With r2SCAN+U fit to orders, Monte Carlo, we obtain for MnFeF6 [C2/c] (transition: Néel) a T_N from exchange constants fitted to spin-configuration energies of 171 K. With revTPSS, we obtain for Ti5BAs3 [P63/mcm] a bulk modulus B of 159 GPa. With r²SCAN, we obtain for FeNi3As8 [P2/m] a bulk modulus B of 122 GPa. Calculations on CuNbCO5 [P21/c] with r2SCAN+rVV10 yield a volume per atom of 10.6 Å³ per atom. Calculations on NiMnS2 [P63/mmc] with r2SCAN+rVV10 yield a net magnetic moment μ of 0.00 μ_B/atom. Calculations on the (111) facet of HfCoNi4 [F-43m] with r²SCAN yield a surface formation energy of 2.38 J m⁻². Calculations on Cu5FeRh6O13 [P-6m2] with r2SCAN+U yield a bulk modulus B of 189 GPa. With derived from the RPA on formation and cohesion (on r2SCAN's orbitals), we obtain for LiSc2O3 [Immm] a RPA-calculated energy of formation per atom of oxygen of -6.34 eV. With r2SCAN+U, we obtain for CsTlFeCrVO5(PO4) [C2/m] a crystallographic density D_x of 4.81 g/cc and an energy above the convex hull of competing phases of 28 meV/atom. With r2SCAN, harmonic, we obtain for Co6BeSi12 [C2/m] (element: Be) a lowest Γ-point optical phonon frequency (r2SCAN, negative if imaginary) of 81 cm^-1, a largest vibrational wavenumber at the Brillouin-zone centre (r2SCAN, LO shift omitted) of 467 cm^-1, a min. cell-doubling phonon freq. (r2SCAN, imaginary as negative) of 48 cm^-1, a r²SCAN minimum phonon frequency (negative if imaginary, otherwise set to 0) of 0 cm^-1, a maximum phonon wavenumber at the r2SCAN level of 472 cm^-1 and a mean vibrational frequency from the r²SCAN functional of 300 cm^-1. With r2SCAN+U, we obtain for FePO4 (ferric phosphate) [I-4] a bulk modulus B of 16 GPa. As measured, FePO4 (P3121) has a bulk modulus of 24.2 GPa (high-pressure neutron powder diffraction). With r²SCAN, we obtain for Ti2FeN [P4/nmm] (remark: the magnetic order is undecided) a net magnetic moment μ of 0.46 μ_B/atom. With r2SCAN+U, we obtain for TiV2O4 [Ama2] a net magnetic moment μ of 0.00 μ_B/atom. Calculations on Al3MoO6 [R-3] with r2SCAN+U yield a shear modulus of 120 GPa and a Young's modulus E of 309 GPa. Calculations on MgSb5 [C2/m] with r2SCAN+rVV10 yield a volume per atom of 29.5 Å³ per atom. With r2SCAN+rVV10, we obtain for InGaS [P3m1] a crystallographic density D_x of 4.80 g/cc, an energy above the convex hull of competing phases of 126 meV/atom, a cohesive energy E_c of 3.31 eV/atom and a DOS at E_F of 0.29 per eV per atom. Calculations on LaYTe4 [P4mm] (nonmagnetic calculation) with r2SCAN+rVV10 yield a ΔH_f of -1.50 eV/atom. Calculations on Sr3O2(SO4) [P21/c] with r²SCAN yield a ΔH_f of -2.60 eV/atom. With r²SCAN, we obtain for KAuO2 (potassium aurate) [Cmce] a ΔH_f of -0.92 eV/atom. Calculations on MgNiFeSnSe4 [Pmm2] with r2SCAN+rVV10 (remark: the magnetic order is undecided) yield a largest atomic magnetic moment of 3.17 Bohr magnetons, a volume magnetization μ_0M of 0.02 T, an absolute DOS spin polarization at E_F of 46 % and an energy of the lowest non-ferromagnetic order relative to the ferromagnetic state of -224 meV per magnetic atom. Calculations on Cu2PtSi [Pnma] with r²SCAN yield a ΔH_f of -0.25 eV/atom. Calculations on Zr2As2Te [P-3m1] with r2SCAN+rVV10 yield a net magnetic moment μ of 0.00 μ_B/atom. With r²SCAN, we obtain for Ta3Fe2Si [Cmcm] (remark: the magnetic order is undecided) a net magnetic moment μ of 0.00 μ_B/atom. With PBEsol+DMFT at 600 K, we obtain for YNb2O6 [Pnma] (double counting: following, bands: pbesol, kelvin: 600) a smaller of the magnetic-ion shares of the valence and conduction band edge states in DMFT, taken as 0 when no gap exists or a wide band sets it of 0.00 %.